CdCl₂ (R3̄m) by LDA -> calculated Eg 3.1 eV; vs observed: band gap = 6.4 eV (single crystal, near-normal-incidence reflectance)
CoSe (P63/mmc) by PBE (remark: without LO-TO splitting) -> top zone-centre optical mode 229 1/cm
LaBa₂SbO₆ (R3̄) by GW (G0W0@PBEsol) -> calculated Eg 5.9 eV
Bi₃SbTe₆ (Cm), +2% biaxial strain in the (100) plane by PBE+D3(BJ) -> lattice parameter a 19.84 Å, lattice parameter b 4.444 Å, c lattice constant 7.705 Å, calculated density 7.465 g/cm3, average nearest-neighbor distance ⟨dNN⟩ 3.087 Å, d_min(Bi–first shell) 3.073 Å
ZnTe (F-43m) by PBE -> volume 30 A^3/atom; vs observed: volume = 28.08 Å³/atom (diffraction)
Pd₂CaSi₂ (I4/mmm), at 6 GPa by LDA -> lattice parameter a 4.049 Å, c lattice constant 9.689 Å, calculated density 6.463 g/cm3, average nearest-neighbor distance ⟨dNN⟩ 2.493 Å, average distance from the Pd site to its 8 nearest neighbors 2.627 Å; vs observed: Pd2CaSi2 (I4/mmm) at ambient pressure: a = 4.22, c = 9.77 Å
RuZrBa₂O₆ (Fm3̄m), at 1.5 GPa by PBE -> magnetic moment per atom 0.2 μ_B/atom
ordered CdSe₀.₃₇₅Te₀.₆₂₅ (Pm), Pm order with 33% unlike pairs by LDA -> formation energy from the elements -0.4 eV per atom
SiGe (Pnma), +1% uniaxial strain along [010] by GFN1-xTB (tight binding) -> volume 23 A^3/atom
Hg (P6/mmm), -1.6% uniaxial strain along [0001] by PET-MAD-S 1.6 (machine-learned potential) -> volume 27 A^3/atom; vs observed: unstrained Hg (P21/c): volume = 45.13 Å³/atom (diffraction)
CrLa₂O₆ (I4̄2m) by PET-OMAD-S (machine-learned potential) (remark: without LO-TO splitting) -> top zone-centre optical mode 914 1/cm; vs observed: CrLa2O6 (C2/c): highest zone-centre phonon = 921 cm⁻¹ (powder, Raman)
Cd2PI (R3m) by PBE+D3(BJ) (remark: without LO-TO splitting) -> top zone-centre optical mode 300 1/cm
Ti₅PbBa₄O₁₅ (P4/mmm), +1.5% biaxial strain in the (001) plane by PBE -> lattice parameter a 4.070 Å, c lattice constant 19.82 Å, calculated density 6.248 g/cm3, average nearest-neighbor distance ⟨dNN⟩ 2.172 Å, d_min(Ba–first shell) 2.848 Å, maximum first-shell Ba–neighbour separation r_max 2.878 Å
PtNa₂H₆ (Fm3̄m) by HSE06@PBE -> calculated smallest valence-to-conduction band gap at the same k-point 5.300 eV
Zr₄Hf₃Ge (Pmm2), on the lattice of Hf3Zr4Sn by PBE -> average nearest-neighbor distance ⟨dNN⟩ 3.095 Å, average distance from the Ge site to its 12 nearest neighbors 3.144 Å
Ti₄Hf₂C₃N₃ (Cm) by PBEsol -> N(E) within ~0.4 eV of EF 0.302 states/eV per atom